Calculated properties

According to MACE-MPA-0+D3(BJ) (machine-learned potential), polar orthorhombic zirconia has a volume of 11.6 Å³ per atom. Measurements on it find a volume of 11.28 Å³/atom (diffraction).
According to DFT-PBEsol, HfZr2C3 [No. 71] has a volume of 12.6 Å³ per atom.
According to DFT-PBEsol, RuIr3Si8 [Cmmm] has a volume of 15.2 Å³ per atom.
According to SevenNet-l3i5 (machine-learned potential), B1 aluminum nitride has a volume of 8.4 Å³ per atom. In the lab, AlN (P63mc) shows a volume of 10.43 Å³/atom (diffraction).
According to PBE+D3(BJ), titanium disulfide (TiS2) [No. 164] has a volume of 17.9 Å³ per atom. When TiS2 (P-3m1) is measured, the volume is 19.14 Å³/atom (diffraction).
According to DFT-PBEsol, Ta3Co3Ge2Si [P-62m] has a volume of 13.5 Å³ per atom.
According to DFT-PBE, B20 iron monosilicide has a volume of 11.1 Å³ per atom.
According to DFT-PBEsol, ordered Sn0.5Ge0.5 [No. 216] has a volume of 28.5 Å³ per atom.
According to DFT-PBE, MgCdZn2O4 [No. 38] has a volume of 14.0 Å³ per atom.
According to DFT-PBEsol, L10 PdPt has a volume of 14.7 Å³ per atom.
According to PET-OMat-S+D3(BJ) (machine-learned potential), ScSbSe2Te [No. 160] has a volume of 26.2 Å³ per atom.
At the PET-OMat-S (machine-learned potential) level, TaV2W3 [No. 65] shows a volume of 15.6 Å³ per atom.
According to DFT-PBEsol, KTlBr2 [No. 164] has a volume of 35.2 Å³ per atom.
According to DFT-PBE, PbPd2As2 [No. 129] has a volume of 20.4 Å³ per atom.
At the DFT (r2SCAN) level, ordered Ga0.5Al0.5N [No. 156] shows a volume of 10.9 Å³ per atom.
At the PET-MAD-S 1.6 (machine-learned potential) level, HfTa2NbO8 [No. 44] shows a volume of 11.9 Å³ per atom.